DFT results

Within HSE03, RhCo4 (I4/m) is found to have a density of electronic states g(E) within roughly 0.4 eV on either side of the Fermi level of 0.509 states/eV per atom, a spin polarization ratio near the Fermi energy of -50.46 % and a maximum local spin moment of 2.089 μB.

Within HSE06 hybrid DFT, Si4GeSn3 (R3) is found to have a density of electronic states g(E) within roughly 0.2 eV on either side of the Fermi level of 0.232 states/eV per atom.

SiGe3O8 (P-4) (+1.2% biaxial strain in the (001) plane) was studied in DFT (PBEsol), where its elastic strain energy equals 0.508 meV per atom and its average in-plane stress (tensile positive) equals 0.435 GPa.

Within DFT (PBEsol), ScIr3 (Pm-3m) (same cell size and shape as TiIr3) is found to have a lowest optical phonon frequency at Γ (imaginary shown as negative) of 146.1 cm-1.

CdIn2SnO6 (R3) ([1-100] axis strained uniaxially by +3%) was studied in DFT (PBEsol), where its volume equals 12.9 Å^3/atom.

BaO2 (Cmcm) ([010] axis strained uniaxially by -2.4%) was studied in SevenNet-l3i5 (machine-learned potential), where its volume equals 21.5 Å^3/atom. As measured, unstrained BaO2 (I4/mmm) has a volume of 16.33 Å³/atom (diffraction).

GaCl (Cmcm) (+1.6% uniaxial strain along [001], other dimensions held) was studied in B1WC, where its calculated E_gap equals 0.90 eV.

Within SCAN+rVV10, PF3 (Ama2) (at 1.5 GPa) (remark: doubtful: the pseudopotential, basis or grid may have caused an error) is found to have a volume of 14.2 Å^3/atom.

Within DFT (PBEsol), WNi2Ag (P4/mmm) (remark: without LO-TO splitting) is found to have a highest optical phonon frequency at Γ of 257 cm-1.

Within TM, spinel MgTi2O4 ((110)-plane biaxial strain: +3%) is found to have a volume of 11.2 Å^3/atom.

Mg3ZnO4 (R-3m) ([0001] axis strained uniaxially by -1.5%) was studied in HSE06 hybrid DFT, where its calculated minimum direct band gap equals 5.342 eV.

LiZrRhSn (F-43m) was studied in HSE12s, where its calculated E_gap equals 1.61 eV.

Within DFT (PBEsol), Sn3Ge2Si3 (P3m1) (at 1 GPa) is found to have a lowest optical phonon frequency at Γ (imaginary shown as negative) of 31.12 cm-1.

Within PET-MAD-S 1.6 (machine-learned potential), Ca2Ga2In (Immm) is found to have an enthalpy of formation of -0.52 eV/atom.

LN-type ZnTiO3 was studied in TPSSh, where its calculated E_gap equals 3.94 eV. Experimentally, ZnTiO3 (R-3) has a band gap of 3.1 eV.

Sn3SSe5 (P3m1) was studied in DFT-LDA, where its directionally averaged hole effective mass (harmonic mean) equals 0.480 m₀.

Within r2SCAN meta-GGA, In5As3S2O (Pmm2) is found to have a directionally averaged hole effective mass (harmonic mean) of 0.174 m₀ and a largest normal-mode wavenumber at the simulation cell's Brillouin-zone center of 721.8 cm-1.

Within HSE06 hybrid DFT, NaScGeBr3Cl3 (P1) is found to have a calculated minimum direct band gap of 3.955 eV.

Within HSE06 hybrid DFT, LuAlCO (R-3m) (same cell size and shape as ScAlCO) is found to have a calculated E_gap of 1.09 eV.

LaPt4Pd (F-43m) was studied in HSE06 hybrid DFT, where its density of electronic states g(E) within roughly 0.2 eV on either side of the Fermi level equals 0.369 states/eV per atom, its Hill shear modulus equals 69.62 GPa, its modulus of elasticity (Hill average) equals 184.6 GPa, its C11 equals 255.1 GPa, its C12 equals 136.6 GPa and its C44 equals 77.57 GPa.

Within r2SCAN meta-GGA, MgTiRuIr (Imm2) is found to have a cell length a of 4.343 Å, a unit-cell parameter b of 4.350 Å, a c-axis length of 6.151 Å, a mass per unit volume of 10.45 g cm⁻³, an average distance from each atom to its closest neighbor of 2.661 Å and a mean nearest-neighbour (NN) distance of magnesium for a coordination number of 8 of 2.662 Å.

Within HSE06 hybrid DFT, MoSiGe (P3_212) ((0001)-plane biaxial strain: +1.5%) is found to have a calculated E_gap of 0.50 eV.

ScPd2In2 (P-3m1) was studied in r2SCAN meta-GGA, where its room-temperature resistivity equals 9.8 μΩ-cm.

Within MN12-SX, CsRbAgSb (Ama2) is found to have a calculated E_gap of 1.32 eV.